Calculated properties

- MgSi<sub>12</sub>, sheet: DFT (r2SCAN) computed band gap E<sub>g</sub> 0.00 eV
- hexagonal CsNiF<sub>3</sub>, spins alternating (0001) planes: hybrid DFT (HSE06) computed band gap E<sub>g</sub> 6.42 eV
- U<sub>2</sub>RhIn<sub>8</sub> (space group #123): TM (remark: not the ground state) computed band gap E<sub>g</sub> 0.00 eV; vs expt.: band gap 0 eV (a metal, no gap)
- TiCo<sub>2</sub>Sn (space group #123), +0.5% biaxial strain in the (001) plane: DFT-PBEsol computed band gap E<sub>g</sub> 0.00 eV
- Ti2PdNiSi4 (space group Pm): hybrid DFT (HSE06) computed band gap E<sub>g</sub> 0.00 eV
- CoNiFeCu (space group #25), +3% biaxial strain in the (001) plane, other dimensions held: DFT (r2SCAN) computed band gap E<sub>g</sub> 0.00 eV
- B3P2As (space group Pmm2), at 8 GPa: evGW@r2SCAN computed band gap E<sub>g</sub> 1.93 eV
- SnPtS<sub>4</sub> (space group #115): evGW@r2SCAN computed band gap E<sub>g</sub> 2.49 eV
- Zr<sub>2</sub>Pt<sub>2</sub>GaAl (space group #187): SG4 computed band gap E<sub>g</sub> 0.00 eV
- CuZnSi<sub>2</sub>O<sub>6</sub> (space group #156): DFT-PBEsol computed band gap E<sub>g</sub> 0.00 eV
- palmierite-type Ba3Nb2O8 (space group R-3m): SG4 computed band gap E<sub>g</sub> 4.57 eV
- 3R-NbS<sub>2</sub>, +2% uniaxial strain along [11-20]: TASK computed band gap E<sub>g</sub> 0.00 eV; vs expt.: unstrained NbS2 (P63/mmc): band gap 0 eV (a metal, no gap)